Simulation summary

PBEsol predicts that a Mo substitutional on Sn in tetragonal Sn2TiO4 in P42/mbc, #135 (substituted fraction x = 1/8) (remark: doubtful: the moment doesn't fit the electron count, so bands are partly filled on this k-mesh) has a total magnetic moment per cell of 2.999 Bohr magnetons and a maximum atom-resolved spin moment of 1.353 Bohr magnetons.

MS1 gives a Cu substitutional on Mg in tetragonal Mg2PdZn5 in I4/mmm, #139 (substituted fraction x = 1/8) (remark: doubtful: it includes the strain energy of another functional's geometry) a ΔE_sub of 0.19 eV.

HISS gives a 2D sheet of monoclinic InGa5Te4S2 in Cm, #8 (1 monolayer) a theoretical E_gap of 2.56 eV.

HSE06 gives trigonal ordered GaP0.25As0.5Sb0.25 in P3m1, #156 a theoretical gap between the highest occupied and lowest unoccupied levels of 0.056 eV.

PBEsol predicts that a Fe substitutional on Ge in A15 Cr3Ge (substituted fraction x = 1/8) has a ΔE_sub of 1.00 eV.

HISS gives rhombohedral KHfTe2 in R3m, #160 an electronic DOS in a window of about ±0.4 eV centered on the Fermi energy of 0.381 states/eV per atom.

HSE06+D3(BJ) predicts that Ga4Al4Te3Se5 in P3m1 has a theoretical widest band gap in the vicinity of the Fermi level of 1.336 eV and a theoretical gap between the highest occupied and lowest unoccupied levels of 1.336 eV.

WC predicts that the (001) facet of tetragonal TiCuSb in I4/mmm, #139 (film thickness 13.4 Å) has an electronic DOS in a window of about ±0.2 eV centered on the Fermi energy of 0.720 states/eV per atom.

HISS gives a film, in (100) orientation, of Ti2Al3 (~8 Å thick ({110} of the parent cubic lattice)) a theoretical E_gap of 0.00 eV.

rSCAN predicts that trigonal ordered Ta0.5Nb0.5N in P-3m1, #164 has an electronic DOS in a window of about ±0.4 eV centered on the Fermi energy of 0.277 states/eV per atom.

LDA predicts that a P substitutional on C in rhombohedral Y5C in R-3m, #166 (substituted fraction x = 1/4) has an electronic DOS in a window of about ±0.4 eV centered on the Fermi energy of 1.305 states/eV per atom.

PBE0 gives a Se substitutional on P in monoclinic Cs2PtP2 in C2/c, #15 (substituted fraction x = 1/12) (remark: doubtful) a theoretical widest band gap in the vicinity of the Fermi level of 1.726 eV.

r2SCAN predicts that the (0001) facet of hexagonal CdO in P63/mmc, #194 (film thickness 9.5 Å) has a theoretical E_gap of 0.76 eV. In experiments on bulk CdO (Fm-3m), the band gap is 0.8 eV.

HSE06 predicts that tetragonal Nb14VPt in P4/mmm, #123 has an electronic DOS in a window of about ±0.4 eV centered on the Fermi energy of 0.912 states/eV per atom.

PET-MAD-S 1.6 (machine-learned potential) gives orthorhombic Ti3AlCu12 in Fmm2, #42 an isotropic aggregate VS of 2.638 km s⁻¹ and a Debye temperature from elastic wave velocities of 379.4 K.

OFR2 predicts that monoclinic HfNbNiSi2 in C2/m, #12 has an electronic DOS in a window of about ±0.4 eV centered on the Fermi energy of 0.503 states/eV per atom.